First-principles data

According to GFN1-xTB (tight binding), CGeSi2 [Pmn21] (+1.2% uniaxial strain along [010]) has a mean atomic volume of 16.4 A^3/atom. At the DFT (PBEsol) level, YV2Ga2 [I4/mmm] (at 15 GPa) shows a mean atomic volume of 15.4 A^3/atom. At the HSE06 hybrid DFT level, SrN2 [I4/mmm] shows a near-Fermi-level density of states (DOS, window half-width ≈ 0.2 eV) of 0.385 states/eV per atom and a ⟨vF⟩ of 6.487 10⁵ m/s. At the HSE06+D3 level, CaClI [C2/m] (at 1 GPa) (remark: without LO-TO splitting) shows a top zone-centre optical mode of 247 1/cm. At the DFT (PBEsol) level, AgCrTe4 [P2/m] (remark: not the ground state) shows a formation energy from the elements of -0.06 eV/atom. At the PET-MAD-S 1.6 (machine-learned potential) level, Al2Cu2SeTe3 [C2] shows a mean atomic volume of 25.9 A^3/atom. At the r2SCAN meta-GGA level, BaCa8As6 [R-3] shows a formation energy from the elements of -1.37 eV/atom. At the DFT (PBEsol) level, CGeNb2 MAX phase [P63/mmc] (remark: without LO-TO splitting) shows a top zone-centre optical mode of 634 1/cm. According to r2SCAN meta-GGA, Al3As4B [Amm2] has a mean atomic volume of 20.6 A^3/atom. At the rVV10 level, 2H beta-GaSe shows a lowest ω_opt(Γ) (< 0 if imaginary) of 20.89 1/cm, a mean κ_lat (T = 300 K) of 11.54 W/(m·K), a κL perpendicular to c at 300 K of 16.45 W/(m·K) and a lattice thermal conductivity (κxx + κyy + κzz)/3 at 300 K with one isotope per element of 11.98 W/(m·K). In experiments on GaSe (P-6m2), the thermal conductivity is 2 W/(m K) (single crystal, along c, 300 K, read from curves of Guseinov & Rasulov 1966). In experiments on GaSe (phase not stated), the thermal conductivity is 9 W/(m K) (in the basal plane). At the DFT (PBEsol) level, Li7O6Ta [R3] shows a lowest ω_opt(Γ) (< 0 if imaginary) of 181.5 1/cm, a mean clamped-ion dielectric constant of 3.481, a n_avg (long-wavelength limit, mean over directions) of 1.866 and a linear birefringence (e-ray index minus o-ray index) of 0.045. According to SOGGA, CdSe [P3121] has a lowest ω_opt(Γ) (< 0 if imaginary) of 24.09 1/cm. According to DFT-LDA, N2TiZn [P3m1] has an electron effective mass m* of 1.37 m0. According to r2SCAN meta-GGA, Cu3Au-type HfPt3 has a ρ(300 K) of 7.4 micro-ohm cm. At the AM05+SOC level, PtCu3 [Pm-3m] shows a mean atomic volume of 12.3 A^3/atom. At the PET-OMAD-S (machine-learned potential) level, CdHg3SSeTe2 [Cm] shows a highest phonon frequency at q = 0 for the cell used in the calculation of 241.7 1/cm and a ΔH_mix relative to Cd4SSeTe2 (P-42m) and Hg4SSeTe2 (P-42m) of 2.701 meV per atom. At the HSE12s level, BaMn2Sb2 [I4/mmm] (+3% uniaxial strain along [100]) (remark: not the ground state; doubtful) shows a mean atomic volume of 30.7 A^3/atom. At the PET-OMAD-S (machine-learned potential) level, C4MoSi2W [P3m1] shows a formation energy from the elements of 0.19 eV/atom. At the DFT (PBEsol) level, 2H-AgAlO2 shows a lowest ω_opt(Γ) (< 0 if imaginary) of 51.71 1/cm, a mean κ_lat (T = 300 K) of 41.29 W/(m·K), a κL perpendicular to c at 300 K of 45.26 W/(m·K) and a lattice thermal conductivity (κxx + κyy + κzz)/3 at 300 K with one isotope per element of 41.80 W/(m·K). At the DFT-LDA level, Pt3Rh [Pm-3m] shows a mean atomic volume of 14.4 A^3/atom. According to HSE06 hybrid DFT, As5BGa4 [I-4m2] has a calculated direct band gap of 1.272 eV. At the DFT (PBEsol) level, In3Mg2Rh [R-3m] shows a mean atomic volume of 20.8 A^3/atom. At the EAM (force field) level, TaPt [Pmma] (+2% uniaxial strain along [001]) (remark: doubtful: it relaxed to a cell whose proportions differ from the given one's by over 8%; without LO-TO splitting) shows a top zone-centre optical mode of 163 1/cm. According to PET-MAD-S 1.6+D3(BJ) (machine-learned potential), AtBe2P [I-42d] has a lowest ω_opt(Γ) (< 0 if imaginary) of 80.10 1/cm.